First-principles data

| crystal | symmetry | system | method | remark | result | experiment |
|---|---|---|---|---|---|---|
| MnFeNi6 | P4/mmm | - | MACE-MPA-0 (machine-learned potential) | without LO-TO splitting | highest-frequency Γ mode without LO–TO splitting 265 1/cm | - |
| PtNi3Ge2Si2 | Pm, no. 6 | -1% [010] uniaxial strain | DFT (PBEsol) | - | atomic volume 13.2 Å3/atom | - |
| Li2Co3TaO8 | R-3m, no. 166 | +2% [0001] uniaxial strain | WC | - | theoretical band-gap energy 0.93 eV | - |
| Pt3PdGe4 | Pm, no. 6 | +1% [010] uniaxial strain | RPBE | - | average DOS within approximately ±0.2 eV of the Fermi level 0.262 states/eV per atom | - |
| orthorhombic tridymite (SiO2) | C2221, no. 20 | +2.4% [100] uniaxial strain | DFT (PBE) | - | unit-cell parameter a 5.169 Å; unit-cell parameter b 8.886 Å; c 8.528 Å; ρ_calc 2.037 g cm⁻³; nearest-neighbor distance averaged over all atoms 1.620 Å; d_min(Si–first shell) 1.615 Å | SiO2 (C2221): a = 5.034, b = 8.755, c = 8.212 Å (diffraction, on the paper's own axes); unstrained SiO2 (α-tridymite, C2221): density = 2.26 g/cm³ |
| AlBP2 | P3m1 | - | DFT (PBEsol) | - | atomic volume 15.8 Å3/atom | - |
| HfC | Fm-3m | on the lattice of TiC | AM05 | without LO-TO splitting | highest-frequency Γ mode without LO–TO splitting 652 1/cm | - |
| YLuO3 | P3m1, no. 156 | - | DFT (PBE) | - | ρ_calc 7.833 g cm⁻³; nearest-neighbor distance averaged over all atoms 2.246 Å; unit-cell parameter a 3.618 Å; c 5.833 Å; mean distance d_avg of the 7 nearest atoms from the Y site 2.367 Å | - |
| ScIn3Ga2N6 | Cm | on the lattice of ScIn3Al2N6 | SCAN | - | conduction-band effective mass 0.15 mₑ | - |
| Li2ClF | P4/mmm | -1.5% uniaxial strain along [100] | DFT (PBE) | without LO-TO splitting | highest-frequency Γ mode without LO–TO splitting 466 1/cm | - |
| CrPtS4 | P2/m | -0.75% uniaxial strain along [001] | rev-vdW-DF2 | - | unit-cell parameter a 5.019 Å; unit-cell parameter b 3.505 Å; c 5.948 Å; ρ_calc 5.958 g cm⁻³; nearest-neighbor distance averaged over all atoms 2.367 Å; d_min(S–first shell) 2.355 Å | - |
| Mg2TlAlI8 | Cmmm, no. 65 | - | SevenNet-0 (machine-learned potential) | - | lowest zone-centre optic mode frequency (negative when imaginary) -132.2 1/cm | - |